Computed values

VPb (P2_13) by DFT (PBEsol) -> lowest optical phonon at the zone centre (negative if imaginary) 65.63 cm⁻¹
GaBiS (C2/m), -0.5% biaxial strain in the (100) plane by rev-vdW-DF2 -> volume 27 Å³/atom
h-BN (P63/mmc), +0.5% uniaxial strain along [1-100] by r²SCAN+rVV10 -> mean transverse strain -0.035 %
BaSrCa4P2Bi2 (P4mm), P4mm order with 0% unlike pairs by HSEsol -> calculated band gap 1.4 eV
Sn2GeSi5 (P1) by MS1 (remark: doubtful: it includes the strain energy of another functional's geometry) -> formation energy 0.2 eV/atom
WMo (Cmm2), +3% biaxial strain in the (001) plane by WC -> calculated band gap 0.0 eV
CsPH (C2/m), on the lattice of CsAsH by DFT (PBEsol) -> elastic Debye temperature 127.0 K
C18H10Cl2O2S2 (P-1) by PET-OMAD-S+D3(BJ) (machine-learned potential) -> volume 11 Å³/atom; vs experiment: volume 11.20 Å³/atom (130 K, diffraction)
SnNb2O6 (C2/c), +4.5% biaxial strain in the (001) plane, other dimensions held by HSE06 hybrid DFT -> calculated band gap 2.9 eV; vs experiment: unstrained SnNb2O6 (C2/c): optical gap 2.3 eV (powder, diffuse reflectance)
Zr6SnBi2 (P-62m) by HSE06 hybrid DFT (remark: without LO-TO splitting) -> highest zone-center phonon frequency 256 cm-1
BI3 (P6_3/m), at 6 GPa by r²SCAN+D3(BJ) -> hole mass (harmonic mean over directions) 0.582 m_e
RuIn3 (P4_2/mnm), +2% biaxial strain in the (110) plane by CAM-B3LYP -> calculated band gap 2.7 eV
B4P3As (P3m1), +2.4% shear strain between [11-20] and [1-100] by DFT (PBEsol) -> energy relative to the unstrained cell 3.544 meV/atom, shear stress 3.927 GPa
NaCa2BiO5 (Immm) by MACE-MPA-0 (machine-learned potential) -> formation energy -2.0 eV/atom
W2MoSiC4 (P3m1), -1% biaxial strain in the (0001) plane by r²SCAN-L -> calculated band gap 0.0 eV
Ti2Co3Zn (P-3m1) by r2SCAN meta-GGA -> volume 12 Å³/atom